With SevenNet-0 (machine-learned potential), we obtain for ZnHg3S2Te2 [P3m1] a B<sub>0</sub> of 40 GPa.

With HSEsol, we obtain for monoclinic Bi<sub>3</sub>Cu<sub>4</sub>SbS<sub>8</sub> [Pm, No. 6] (remark: doubtful: it includes the strain energy of another functional's geometry) a mixing enthalpy with respect to Pnma CuBiS<sub>2</sub> and Pnma CuSbS<sub>2</sub> of 1.622 meV atom⁻¹.

As measured, bulk GeO2 (rutile, P42/mnm) has a band gap of 4.68 eV (10 K, optical absorption). Calculations on tetragonal GeO<sub>2</sub>(100) surface (4.5 Å film) with hybrid DFT (HSE06) yield a calculated minimum direct band gap of 4.304 eV.

Calculations on a sheet of InTe with DFT-PBE yield a cell parameter a of 4.365 Å, a cell parameter along the b axis of 11.44 Å, a mean nearest-neighbour (NN) spacing of 2.847 Å, a thickness between the outermost atoms of 3.752 Å and an average bond length from Te to its 3 closest atoms of 2.895 Å.